With DFT-r2SCAN, we obtain for tetragonal AlAs (P4₂/mnm) (uniaxial strain ε = -1.2% along [110]) a lattice constant a of 6.865 Å, a lattice constant c of 4.044 Å, a density of 3.552 g/cm³, a mean distance to the nearest neighbour of 2.438 Å, a shortest distance from As to its first shell of neighbours of 2.435 Å and a longest distance from As to its first shell of neighbours of 2.471 Å. In the lab, unstrained AlAs (phase not stated) shows a density of 3760 kg/m³ (4 K).
Calculations on orthorhombic RbLiF₂ (Cmcm) with DFT-HSE06 yield an elastic Debye temperature of 322.3 K.
With BEEF-vdW, we obtain for tetragonal SrAgO₂ (P4/mmm) (uniaxial strain ε = +1.6% along [001]) a lowest optical phonon at the zone centre (negative if imaginary) of 55.12 cm⁻¹.
Calculations on Y4FeRuNi2 (I4/mmm) (-2.25% biaxial strain in the (110) plane, other dimensions held) with DFT-r2SCAN (remark: without LO-TO splitting) yield a top optical phonon of 232 cm⁻¹.
Calculations on Mg2Pb2SnS5 (R3m) (+2.4% uniaxial strain along [0001]) with HISS yield a calculated band gap of 0.74 eV.
With DFT-r2SCAN, we obtain for tetragonal Ga₆As₅Sb (P4̄m2) a density of 5.338 g/cm³, a mean distance to the nearest neighbour of 2.478 Å, a lattice constant a of 4.065 Å, a lattice constant c of 17.22 Å and a mean distance from the Ga site to its 4 nearest neighbours of 2.489 Å.
With MACE-MPA-0 (machine-learned potential), we obtain for tetragonal CaPdRuSi₂ (I4̄m2) a shear modulus (Hill average) of 49.54 GPa, a Young's modulus (Hill average) of 128.9 GPa, an elastic constant C11 of 171.6 GPa, an elastic constant C12 of 74.80 GPa, an elastic constant C13 of 80.62 GPa and an elastic constant C33 of 159.1 GPa.
Calculations on tetragonal CsLiSe (P4/nmm) with DFT-HSE06 yield a calculated band gap of 3.37 eV.
With r2SCAN+SOC, we obtain for orthorhombic ZrRh (Pnma) (constrained to the ZrAl lattice) a density of states within about 0.2 eV of the Fermi level of 0.625 states/eV per atom.
Calculations on orthorhombic MgLu₂O₄ (Imma) with DFT-HSE06 yield a volume of 13.3 Å³ per atom.
Calculations on tetragonal CsRbCa₂As₂ (P4mm) with DFT-PBEsol yield a hole mass (harmonic mean over directions) of 0.799 m_e, a shear modulus (Hill average) of 11.06 GPa, a Young's modulus (Hill average) of 28.48 GPa, an elastic constant C11 of 46.31 GPa and an elastic constant C12 of 6.28 GPa.
With PBE0+SOC, we obtain for monoclinic KLu₂NbO₆ (C2/m) a volume of 13.5 Å³ per atom.
Calculations on 1T-ZrTe₂ (uniaxial strain ε = +2% along [112̄0]) with DFT-r2SCAN yield a density of states within about 0.2 eV of the Fermi level of 0.200 states/eV per atom and a mean Fermi velocity of 3.726 10⁵ m/s.
With optB88-vdW, we obtain for NiAs-type AlP (P6₃/mmc) (2 GPa) a volume of 16.1 Å³ per atom.
With DFT (LDA), we obtain for trigonal Co₂Fe₇ (P3̄1m) (remark: doubtful: it includes the strain energy of another functional's geometry) an energy of formation of -0.06 eV per atom.
With DFT-HSE06, we obtain for Fe4BiAs (Imma) a volume of 16.6 Å³ per atom.
Calculations on orthorhombic TiWIrAl₃ (Amm2) with PBEsol+DMFT yield a largest lasting moment of a d shell in the paramagnet of 0.078 μB, a largest instantaneous moment of a d shell of 1.572 μB and a mass enhancement of the quasiparticles of 1.037.
With DFT-PBEsol, we obtain for Cu (R-3m) (remark: without LO-TO splitting) a top optical phonon of 235 cm⁻¹.
With DFT-r2SCAN, we obtain for hexagonal Co₃Si (P6₃/mmc) a lattice constant a of 4.892 Å, a lattice constant c of 3.909 Å, a density of 8.399 g/cm³, a mean distance to the nearest neighbour of 2.411 Å, a shortest distance from Co to its first shell of neighbours of 2.410 Å and a longest distance from Co to its first shell of neighbours of 2.449 Å. In experiments on it, a = 4.98, c = 4.07 Å (powder).
With DFT-HSE06, we obtain for monoclinic K₂LuInO₄ (P2/m) a calculated band gap of 4.15 eV.
With PBEsol+SOC, we obtain for orthorhombic LaPtIn₃ (Fmm2) a density of states within about 0.4 eV of the Fermi level of 0.489 states/eV per atom.
With DFT (LDA), we obtain for YMgNS (R-3m) (remark: doubtful: it includes the strain energy of another functional's geometry) an energy of formation of -1.54 eV per atom.
With DFT-PBEsol, we obtain for orthorhombic Ga₅AlSb₆ (C222) a lowest optical phonon at the zone centre (negative if imaginary) of 50.63 cm⁻¹, a mean lattice thermal conductivity at 300 K of 26.20 W/(m K) and a mean lattice thermal conductivity at 300 K with a single isotope of each element of 26.77 W/(m K).
With DFT-HSE06, we obtain for triclinic SnPb₃Ge₄Si₄ (P1) a volume of 26.5 Å³ per atom.
Calculations on monoclinic KNaYScTe₄ (P2/m) with r2SCAN+D3(BJ) (remark: without LO-TO splitting) yield a top optical phonon of 221 cm⁻¹.
Calculations on tetragonal V₂CuAl (P4/mmm) with PET-OMat-S (machine-learned potential) yield an elastic constant C44 of 112.5 GPa and a Poisson's ratio (Hill average) of 0.298.
Calculations on trigonal MgTe (P3m1) with DFT-HSE06 yield a calculated band gap of 3.30 eV. Experimentally, MgTe (zincblende, F-43m) has a band gap of 3.4 eV (direct, low temperature).
Calculations on Sr2CaSbBr3 (P4/mmm) with PBEsol+D3 yield an energy of formation of -2.01 eV per atom.
With r2SCAN+D3(BJ)-ATM, we obtain for tetragonal NbSbP₂O₁₀ (P4mm) ((001) in-plane biaxial strain of +1.6%) a static permittivity of 12.3.
With DFT-PBEsol, we obtain for tetragonal Rb₂GeF₄Br₂ (I4/mmm) ((100) in-plane biaxial strain of +1.5%) a static permittivity of 5.1.
Calculations on monoclinic TaNbAsP (Pc) with SOGGA yield a lowest optical phonon at the zone centre (negative if imaginary) of 116.5 cm⁻¹.
With DFT-PBEsol, we obtain for tetragonal Rb₂Na₂SeTe (P4mm) a shear modulus (Hill average) of 10.11 GPa, a Young's modulus (Hill average) of 25.78 GPa, an elastic constant C11 of 35.36 GPa, an elastic constant C12 of 6.75 GPa and an elastic constant C13 of 14.49 GPa.